According to r2SCAN, Y2SiSe (Cmcm) has a magnetic moment of 0.00 Bohr magnetons per atom.

At the r2SCAN level, ZrSnO4 (P2/c) shows an ε_∞ of 4.38, a lowest optical phonon frequency at Γ of 134 cm^-1, a highest zone-centre phonon wavenumber with the longitudinal-optical (LO) correction of 754 cm^-1 and a mean infrared-active phonon frequency of 254 cm^-1.

According to r2SCAN+D4, wurtzite-stannite Cu2CdGeS4 (Pmn21) has an average volume per atom of 19.5 Å3/atom. In experiments on it, the volume is 19.85 Å³/atom (diffraction).

At the r2SCAN level, MgGa2 (Pbam) shows a magnetic moment of 0.00 Bohr magnetons per atom.

According to r2SCAN, Tl2Ag2SnTe4 (Fmm2) has an incompressibility of 27 GPa.

According to r2SCAN+rVV10, ScTiNi2Sn2 (R3m) has a hyperbolic bandwidth of 0.00 eV, a chroma √(a*² + b*²) of 1, a CIE L* of 75, a CIE a* of -1, a colour coordinate b* of 0.0 and a smallest principal plasma frequency ħω_p of 2.15 eV.

At the r2SCAN level, ZrPtGe (Pnma) shows a mass per unit volume of 11.60 g/cm3, a decomposition energy ΔE_d (compound minus competing phases) of 58 meV/atom, a cohesive energy of 6.15 eV atom⁻¹ and a N(E_F) of 0.07 per eV per atom.

At the r2SCAN+rVV10 level, Zr3GeO8 (I-42m) shows an E_f of -3.34 eV atom⁻¹.

At the r2SCAN+U with the gap of HSE06, with independent particles level, BaV3O8 (P21/m) shows an imaginary refractive index k of the film at 365 nm of 0.28 and a real part of the film's complex refractive index at 365 nm of 2.45.

According to r2SCAN, CuMg4O5 (I4/mmm) has an incompressibility of 173 GPa.

According to r2SCAN, the (111) facet of YPd3S4 (Pm-3n) has a surface energy σ of 0.84 J/m².

According to Boltzmann equation in r2SCAN+rVV10, hexagonal Al4SiC4 has a proportion of κ_L due to wave-like phonon tunnelling at 300 K (Boltzmann equation, r2SCAN) of 1.09 %, a κ_L anisotropy (max/min) at 300 K from the r²SCAN phonon BTE of 1.62, a lattice contribution to the thermal conductivity along the least conducting axis at 300 K, calculated by solving the BTE with the r²SCAN functional of 20.79 W/m-K, a mean relative spectral width of the phonon modes at 300 K from Boltzmann transport theory at the r²SCAN level of 0.87 % and a direction-averaged lattice thermal conductivity κ_L at 300 K from dispersion-corrected r2SCAN of 29.3 W/m-K.